- TaPd5 [C2/m]: GGA-PBEsol E_form -0.42 eV/atom
- K2RbOBr [P4/mmm]: r²SCAN E_form -1.53 eV/atom
- argyrodite Li6PO5Br: GGA-PBEsol E_form -2.23 eV/atom
- Si7C [Pm]: MACE-MPA-0 (machine-learned potential) E_form 0.17 eV/atom
- Li2MgSnSe4 [I-4]: GGA-PBEsol E_form -0.92 eV/atom
- Sr2H2BrI [P4mm]: r2SCAN+D3(BJ) E_form -1.63 eV/atom
- CaZn2TeO6 [R3]: r²SCAN E_form -1.83 eV/atom
- TiNbMo4 [F-43m]: MACE-MPA-0 (machine-learned potential) E_form 0.03 eV/atom
- NaSr2AcSe4 [P2/m]: HSE E_form -2.08 eV/atom
- BeCu2GeSe4 [I-42m]: PBEsol+D3(BJ) (remark: doubtful: it includes the strain energy of another functional's geometry) E_form -0.28 eV/atom
- Zr2CSn MAX phase [P6_3/mmc]: GGA-PBEsol E_form -0.90 eV/atom
- Cd2Sn2P3Sb [C2]: r2SCAN+rVV10 E_form -0.11 eV/atom
- Cu4ZnGe2 [P4/mmm]: GGA-PBEsol E_form 0.06 eV/atom
- MgMnPt2 [Pmmm]: r²SCAN E_form -0.81 eV/atom
- MoSeTe [Pm]: PET-MAD-S 1.6 (machine-learned potential) (remark: doubtful: it includes the strain energy of another functional's geometry) E_form -0.51 eV/atom
- HgZnSe2 [R3m]: HSE E_form -0.57 eV/atom
- TiRu2 [Fd-3m]: TPSS (remark: doubtful: it includes the strain energy of another functional's geometry) E_form -0.13 eV/atom
- ZnSbI [Cmcm]: LDA E_form -0.43 eV/atom
- RuRh3 [Pmmm]: TM E_form 0.01 eV/atom
- BaLa2Ga3 [P4/mmm]: BLYP E_form -0.48 eV/atom
- KLa2TaS4O2 [P-1]: MACE-MPA-0 (machine-learned potential) E_form -2.19 eV/atom
- La2AgC [R-3m]: MACE-MPA-0 (machine-learned potential) E_form -0.14 eV/atom
- Y4In3GaSe2 [Pm]: r²SCAN E_form -1.14 eV/atom
- lithium metaaluminate [R-3m]: PBEsol+D3(BJ) (remark: doubtful: it includes the strain energy of another functional's geometry) E_form -2.65 eV/atom [measured: LiAlO2 (γ, P41212): formation enthalpy = -1188.7 kJ/mol (298.15 K, solution calorimetry)]
- Sr2TiAlO6 [Fm-3m]: r²SCAN E_form -3.22 eV/atom
- NbZr2S3Te3 [Cm]: r2SCAN+rVV10+SOC (remark: doubtful: it includes the strain energy of another functional's geometry) E_form -1.23 eV/atom
- rocksalt strontia: LDA E_form -3.12 eV/atom [measured: formation enthalpy = -592 kJ/mol (298 K, Kubaschewski thermochemical tables)]
- CuPd2Sn [Fm-3m]: HSE E_form -0.57 eV/atom
- Ti2Cd [I4/mmm]: r2SCAN+rVV10 E_form -0.10 eV/atom
- Si3N [P6_322]: RPA@r2SCAN E_form 0.92 eV/atom
- Ti3RuAl2N2 [P3m1]: LDA (remark: doubtful: it includes the strain energy of another functional's geometry) E_form -1.05 eV/atom
- Gd2YAg2Al [I4mm]: GGA-PBEsol E_form -0.36 eV/atom